DFT results

Q: What does GFN1-xTB (tight binding) give for Ga4N3P (R3m) (at 2 GPa)?
A: The cell volume per atom is 15.1 Å³/atom.

Q: What does rVV10 give for Ca2Ga3LaPdPt2 (Amm2) (under an applied pressure of 3 GPa)?
A: The calculated VBM–CBM gap is 0.00 eV.

Q: What does r²SCAN+D3(BJ)-ATM give for C6H5I2N (P2_12_12_1) (biaxial ε∥ = +2%, (010) plane)?
A: The cell volume per atom is 14.8 Å³/atom.
Experimentally, unstrained C6H5I2N (P212121) has a volume of 14.58 Å³/atom (200 K, diffraction).

Task: estimate the DFT-PBEsol result for CdHg2Se5Zn2 (R3m) (in the unit cell of CdHg2Zn2S5).
Answer: calculated VBM–CBM gap 0.00 eV

Task: estimate the DFT-r2SCAN result for CuGaMg2Se4 (I-4).
Answer: optical transition energy (median) 5.967 eV

Task: estimate the DD-RSH-CAM result for C10H16N2S2 (P-1) (at 1 GPa).
Answer: calculated VBM–CBM gap 4.79 eV

Q: What does DFT-r2SCAN give for In6Al3GaP10 (Pm) (-4.5% biaxial strain in the (100) plane, other dimensions held)?
A: The electron effective mass is 0.37 m0.

Q: What does MACE-MPA-0 (machine-learned potential) give for GaIn5Te8 (I-4)?
A: The C44 is 7.28 GPa, the Poisson's ratio (Voigt–Reuss–Hill average) is 0.351, the speed of sound (longitudinal, polycrystalline) is 2.704 km s⁻¹, the polycrystalline shear wave velocity is 1.296 km s⁻¹ and the θD from elastic constants is 134.4 K.

Task: estimate the SevenNet-0 (machine-learned potential) result for CuAlS2 (Pmn21).
Answer: formation enthalpy -0.73 eV atom⁻¹

Q: What does DFT-r2SCAN give for C2In2Sc3Zr (P-3m1)?
A: The theoretical density is 5.366 g cm⁻³, the average nearest-neighbor distance is 2.522 Å, the cell parameter a is 3.355 Å, the cell parameter along the c axis is 30.45 Å and the ⟨d⟩ from the Sc site to its 3 NNs is 2.305 Å.

Q: What does DFT-r2SCAN give for Cs2F6NaRh (Fm-3m)?
A: The formation enthalpy is -2.66 eV atom⁻¹.

Task: estimate the DFT-r2SCAN result for AuCCoLa2 (P4/mmm).
Answer: cell volume per atom 20.9 Å³/atom

Task: estimate the DFT (LDA) result for N4Ru (P-1).
Answer: electronic density of states near the Fermi level (within about 0.2 eV) 0.341 states/eV per atom

Q: What does DFT-PBEsol give for Ga2MnNiZn4 (P4/mmm) (remark: not the ground state)?
A: The cell volume per atom is 13.7 Å³/atom.

Task: estimate the HISS result for Ru2PtAl3 (Cmmm).
Answer: cell volume per atom 13.2 Å³/atom

Q: What does DFT-r2SCAN give for AlNbO6Sr2 (P4/mmm) (under uniaxial strain of -2% in the [001] direction)?
A: The E(ε) − E(0) is 4.167 meV/atom and the uniaxial tensile stress (negative in compression) is -5.516 GPa.

Q: What does DFT-r2SCAN give for CoSbSr (P6_3/mmc) (in the unit cell of SrPdSb)?
A: The net magnetic moment μ is 0.62 μB per atom.

Task: estimate the DFT-PBEsol result for Pd5Cu (Cmmm) (+1.5% biaxial strain in the (001) plane).
Answer: electronic density of states near the Fermi level (within about 0.2 eV) 1.343 states/eV per atom, E(ε) − E(0) 2.836 meV/atom and mean in-plane stress (negative in compression) 2.238 GPa

Q: What does MACE-MPA-0 (machine-learned potential) give for IrO4Sr2 (I4/mmm)?
A: The formation enthalpy is -2.08 eV atom⁻¹.

Q: What does PET-MAD-S 1.6 (machine-learned potential) give for HfTiCu (P4/nmm)?
A: The formation enthalpy is -0.13 eV atom⁻¹.

Q: What does DFT-r2SCAN give for Ge6SSe4Te (Cm)?
A: The hole effective mass mh* harmonically averaged over directions is 0.195 m0.

Task: estimate the PET-MAD-S 1.6+D3(BJ) (machine-learned potential) result for C16F8I2 (P2_1/c) (under an applied pressure of 6 GPa) (remark: doubtful: it relaxed to a cell whose proportions differ from the given one's by over 8%).
Answer: cell volume per atom 12.0 Å³/atom
In the lab, C16F8I2 (P21/c) at ambient pressure shows a volume of 15.33 Å³/atom (123 K, diffraction).

Task: estimate the MACE-MPA-0 (machine-learned potential) result for Mg2PbSe2Te (Immm) (under uniaxial strain of +2.25% in the [001] direction).
Answer: E(ε) − E(0) 2.754 meV/atom and uniaxial tensile stress (negative in compression) 1.487 GPa

Q: What does DFT-HSE06 give for Al2Li2S3Se (P1) (P1 atomic arrangement with 58% mixed pairs)?
A: The theoretical density is 2.478 g cm⁻³, the average nearest-neighbor distance is 2.259 Å, the cell parameter a is 6.673 Å, the lattice parameter b is 6.722 Å and the cell parameter along the c axis is 7.707 Å.